| Crystal | Symmetry | System | Method | Remark | Highest zone-center phonon [cm-1] | measured |
|---|---|---|---|---|---|---|
| tetragonal MnAlSi | I4mm, #107 | - | HISS | without LO-TO splitting | 548 | - |
| trigonal ordered In1.5Ga1.5N2As | P3m1, #156 | - | r2SCAN | without LO-TO splitting | 634 | - |
| orthorhombic LaSi3 | Pmmn, #59 | - | HSE06 | without LO-TO splitting | 317 | - |
| cubic inverse perovskite Sr3GeO | - | - | HSE06 | without LO-TO splitting | 274 | - |
| monoclinic Sr2Ta2O7 | C2/m, #12 | - | PET-OMAD-S (machine-learned potential) | without LO-TO splitting | 870 | - |
| orthorhombic ZrSn2SiO8 | Cmm2, #35 | - | r2SCAN | without LO-TO splitting | 818 | - |
| trigonal W2CrSe4Te2 | P3m1, #156 | uniaxial strain ε = -1.2% along [0001] | rVV10 | not the ground state; doubtful; without LO-TO splitting | 325 | - |
| cubic RuZn6 | Fm-3m, #225 | - | PBEsol | without LO-TO splitting | 261 | - |
| rhombohedral ordered PbS0.25Se0.25Te0.5 | R3m, #160 | - | PBEsol | without LO-TO splitting | 240 | - |
| rhombohedral KNbO3 | - | - | PBEsol | without LO-TO splitting | 566 | highest zone-centre phonon 600 cm⁻¹ (A1(TO) frequency) |
| Cs5F4Cl | C2/m | +2.25% shear strain between [100] and [010] | r2SCAN | without LO-TO splitting | 201 | - |
| tetragonal MgGa2GeN4 | I-42m, #121 | uniaxial strain ε = -1% along [001] | PET-OMat-S (machine-learned potential) | without LO-TO splitting | 683 | - |
| Au3Ag | Pmm2 | - | EAM (force field) | without LO-TO splitting | 151 | - |
| rhombohedral InFBrI | R3m, #160 | - | rVV10 | without LO-TO splitting | 249 | - |
| In3GaN2As2 | Cm | -1% biaxial strain in the (010) plane | PET-MAD-S 1.6+D3(BJ) (machine-learned potential) | without LO-TO splitting | 554 | - |
| orthorhombic Cu2CdVS2Se2 | Fmm2, #42 | using the Cu2CdSnS2Se2 cell parameters | r2SCAN | without LO-TO splitting | 356 | - |
| hexagonal HfRhPt | P63/mmc, #194 | - | PET-MAD-S 1.6 (machine-learned potential) | without LO-TO splitting | 178 | - |
| tetragonal Zr6CO5 | P4/mmm, #123 | - | SevenNet-l3i5 (machine-learned potential) | without LO-TO splitting | 575 | - |
| Zr2AgAuZn2 | P-6m2 | - | SOGGA | without LO-TO splitting | 235 | - |
| trigonal TlCdBiCl6 | P312, #149 | - | MACE-MPA-0 (machine-learned potential) | without LO-TO splitting | 235 | - |
| ilmenite-type LiTaO3 | - | - | r2SCAN | without LO-TO splitting | 793 | - |
| cubic Sc2C | Fd-3m, #227 | - | PBEsol | without LO-TO splitting | 600 | - |
| orthorhombic Hf3V2In | Cmmm, #65 | - | HSE06 | without LO-TO splitting | 224 | - |
| CdZn3O4 | R-3m | - | PBEsol | without LO-TO splitting | 503 | - |
| rhombohedral Al4BP5 | R3m, #160 | - | GFN1-xTB (tight binding) | without LO-TO splitting | 641 | - |
| trigonal Pb2CdI6 | P-31m, #162 | under 1.5 GPa | r2SCAN+D3(BJ) | without LO-TO splitting | 126 | - |
| In3BSb4 | I-42m | - | PBEsol | without LO-TO splitting | 509 | - |
| CdCl2 | P-3m1 | - | r2SCAN+D3(BJ) | without LO-TO splitting | 234 | - |
| Cu3In4 | R-3m | - | PBEsol | without LO-TO splitting | 155 | - |
| orthorhombic MoPt3 | Pmmn, #59 | +1.6% (100) biaxial strain | PBEsol | without LO-TO splitting | 203 | - |
| orthorhombic HgBe3S2Se2 | Pmm2, #25 | +1.6% (001) biaxial strain | r2SCAN | without LO-TO splitting | 582 | - |
| rhombohedral W4Ru3 | R3m, #160 | - | PBEsol | without LO-TO splitting | 215 | - |